With r²SCAN+rVV10, we obtain for LiGaGe in P6$_3$mc, #186 a B$_0$ of 63 GPa. With r²SCAN+U, we obtain for FeV$_2$O$_4$ in Fddd, #70 a B$_0$ of 178 GPa. Calculations on Tl$_2$Sb$_2$S in R-3m, #166 with r²SCAN+rVV10 yield a B$_0$ of 20 GPa. With r2SCAN, we obtain for MnCrOs$_2$O$_5$F$_3$ in Pmn2$_1$, #31 a B$_0$ of 176 GPa. Calculations on ScPtGa$_4$ in Cmcm, #63 (no spin) with r2SCAN yield a B$_0$ of 107 GPa. Calculations on SrSiAs$_2$ in I-42d, #122 with r²SCAN+rVV10 yield a B$_0$ of 53 GPa. With r2SCAN, we obtain for TaPb2 in I4/mmm a B$_0$ of 74 GPa. Calculations on HgPd$_4$Te$_3$ in Imm2, #44 with r2SCAN yield a B$_0$ of 102 GPa. Calculations on Nd$_3$Ru$_4$Os$_2$P$_6$ in I4/mmm, #139 with r2SCAN yield a B$_0$ of 154 GPa. Calculations on Ti$_3$Ni$_4$Al in P4/mmm, #123 with PBE yield a B$_0$ of 159 GPa. With r2SCAN, we obtain for n = 2 Ruddlesden–Popper Sr$_3$Ti$_2$O$_7$ a B$_0$ of 154 GPa. Calculations on scheelite-type yttrium chromate(V) with r²SCAN+U yield a B$_0$ of 156 GPa. In experiments on it, the bulk modulus is 151 GPa (powder, XRD in diamond-anvil cell).